Task: estimate the BEEF-vdW result for hexagonal vanadium diboride.
Answer: K0 285 GPa
Experimentally, VB2 (P6/mmm) has a bulk modulus of 286 GPa.

Task: estimate the AM05 result for GdAl2 [Fd-3m].
Answer: K0 81 GPa
As measured, GdAl2 (Fd-3m) has a bulk modulus of 78 GPa.

Task: estimate the HSE06+D3, Reuss's bound, as under hydrostatic pressure result for α-arsenic tritelluride.
Answer: K0 38 GPa
When it is measured, the bulk modulus is 24 GPa (powder, high-pressure X-ray diffraction).

Q: What does vdW-DF2 give for ytterbium hexaboride (YbB6) [Pm-3m, no. 221]?
A: The volume per atom is 10 Å3/atom.

Task: estimate the r2SCAN+rVV10 result for Mn2O3 [Pbca].
Answer: theoretical smallest direct gap 0.52 eV
Experimentally, Mn2O3 (ζ, perovskite, P-1) has a band gap of 0.45 eV (direct).

Task: estimate the r2SCAN+rVV10 result for wurtzite-stannite copper cadmium germanium sulfide [Pmn21, no. 31].
Answer: atomisation energy per atom 3.76 eV per atom

Task: estimate the rev-vdW-DF2 result for tolbachite (cupric chloride).
Answer: a-axis lattice constant 6.945 Å, cell parameter along the b axis 3.300 Å, length of lattice vector c 6.669 Å and lattice angle β 121.32 degrees
Experiment gives it a = 6.897, b = 3.296, c = 6.816 Å (monoclinic layered, 293 K, x-ray powder diffraction, on the paper's own axes).

Task: estimate the TASK result for cubic SrF2 [Fm-3m] (on the r2SCAN structure).
Answer: theoretical bandgap energy 10.6 eV